monoclinic yttrium scandium indium nitride (Y3Sc2InN6) in P2/m, uniaxial [100] strain of +1.5%, laterally clamped by GGA-PBEsol => hole mass (harmonic mean over directions) 0.462 m_e, energy relative to the unstrained cell 2.835 meV/atom, uniaxial stress, positive in tension 4.819 GPa
monoclinic ordered Cd0.5Hg0.5I2 in C2/m by LDA (remark: doubtful) => hole mass (harmonic mean over directions) 0.667 m_e
α-gallium sesquioxide, ε_[11-20] = -2.4%, uniaxial by GGA-PBEsol (remark: doubtful) => hole mass (harmonic mean over directions) 1.285 m_e
tetragonal intermetallic RuFe2Ni in P4/mmm, ε_[001] = +3%, uniaxial by RPBE => density of states within about 0.2 eV of the Fermi level 1.498 states/eV per atom, mean Fermi velocity 1.985 10⁵ m/s, spin polarisation near the Fermi level -17.36 %, largest spin moment on one atom 2.435 μB
cubic trimolybdenum silicide in Pm-3n, in the Cr3Si lattice by GGA-PBEsol => density of states within about 0.2 eV of the Fermi level 0.392 states/eV per atom
InLi7O4 in Pmmm by GGA-PBEsol (remark: doubtful) => lattice constant c 7.060 Å
tetragonal intermetallic MnFePd3Ni3 in P-4m2, ε_[110] = +1%, uniaxial by SCAN => calculated band gap 0.00 eV
tetragonal HfTiGe2O8 in I-4, in the HfZrGe2O8 lattice by GGA-PBE => calculated smallest direct gap 2.575 eV
CrB-type HfPt by PET-OMAD-S (machine-learned potential) => lowest optical phonon at the zone centre (negative if imaginary) 92.79 cm⁻¹
MoNb2N3 in P-3m1 by GGA-PBE => energy of formation -0.67 eV/atom
β-MnAu, (111) biaxial strain, ε = +3% by SevenNet-l3i5 (machine-learned potential) => volume 17.3 Å³/atom
rhombohedral ordered Ge0.5Si2.5C in R3m by GGA-PBEsol => lattice constant a 3.298 Å, lattice constant c 36.58 Å, density 3.428 g/cm³, mean distance to the nearest neighbour 2.074 Å
tin(II) oxide, sheet, +4.8% uniaxial strain along the shortest lattice vector by GGA-PBE => hole mass (harmonic mean over directions) 2.080 m_e, energy relative to the unstrained cell -0.295 meV/atom, uniaxial stress, positive in tension 0.006 N/m
monoclinic indium gallium aluminum oxide (InGa2AlO6) in Cm by GGA-PBE => mean electron mass 0.26 m_e
cubic yttrium(III) fluoride in Fm-3m by GGA-PBE => density 5.593 g/cm³, mean distance to the nearest neighbour 2.414 Å, lattice constant a 5.575 Å, mean distance from the Y site to its 8 nearest neighbours 2.414 Å; vs experiment: YF3 (Pnma): density 5.07 g/cm³
antiperovskite Ca3PbO in Pm-3m, at 1 GPa by HSE03 => calculated smallest direct gap 0.211 eV
zinc-blende indium monophosphide by revPBE (remark: without LO-TO splitting) => top optical phonon 278 cm-1; vs experiment: highest zone-centre phonon 308.2 cm⁻¹ (zincblende, 4.2 K, quoted from earlier work)
triclinic Ga8SnGeO16 in P-1 by r²SCAN => energy of formation -2.05 eV/atom
VCl3, sheet by LDA (remark: not the ground state) => largest spin moment on one atom 1.717 μB
orthorhombic Ti2CSi in Pmm2 by MACE-MPA-0 (machine-learned potential) => shear modulus (Hill average) 19.65 GPa, Young's modulus (Hill average) 55.99 GPa, Poisson's ratio (Hill average) 0.425, longitudinal speed of sound in a polycrystal 5.979 km/s, transverse speed of sound in a polycrystal 2.159 km/s, elastic Debye temperature 307.6 K
cubic disilver oxide by r²SCAN (remark: doubtful: the gap is so narrow that the bands may be inverted) => mean electron mass 0.52 m_e; vs experiment: electron mass 0.7 m_e
monoclinic niobium molybdenum platinum silicide (NbMoPt4Si6) in Pm by MACE-MPA-0 (machine-learned potential) (remark: without LO-TO splitting) => top optical phonon 348 cm-1
WReS3Se, sheet, +3% uniaxial strain in its plane, at right angles to a shortest lattice vector, other dimensions held by GGA-PBE (remark: doubtful: the cell may not be fully relaxed) => density of states within about 0.2 eV of the Fermi level 0.855 states/eV per atom, energy relative to the unstrained cell 27.03 meV/atom, uniaxial stress, positive in tension 2.319 N/m
orthorhombic barium mercury iron arsenide (BaHgFeAs2) in F222 by PET-OMat-S (machine-learned potential) => energy of formation -0.27 eV/atom
tetragonal tin silicide (SnSi2) in I-4m2 by mBJ => calculated smallest direct gap 0.884 eV
CuMg in Pm-3m, +0.75% shear strain between [001] and [110] by PET-OMat-S (machine-learned potential) (remark: without LO-TO splitting) => top optical phonon 239 cm-1
orthorhombic potassium bismuth titanium oxide (KBiTi2O6) in Amm2 by LDA => hole mass (harmonic mean over directions) 1.571 m_e
monoclinic ordered MnSi0.5Ge0.5 in P21, [100]–[010] shear strain: +2.25% by GGA-PBE => mean distance to the nearest neighbour 2.328 Å, shortest distance from Mn to its first shell of neighbours 2.284 Å, longest distance from Mn to its first shell of neighbours 2.899 Å
β-GaAlO3 in C2/m, -1.5% uniaxial strain along [010] by GGA-PBE => calculated band gap 3.18 eV; vs experiment: GaAlO3 (alloy, R-3c): band gap 6.45 eV (film, XPS energy-loss onset)
rhombohedral ordered Hg0.5Zn0.5S in R3m by LDA => volume 21.6 Å³/atom
forsterite (dimagnesium silicate) in Pnma, external pressure of 2.5 GPa by GGA-PBE => hole mass (harmonic mean over directions) 2.167 m_e
monoclinic gallium copper indium oxide (GaCu2InO4) in C2/m by GGA-PBEsol => mean distance from the Ga site to its 6 nearest neighbours 2.021 Å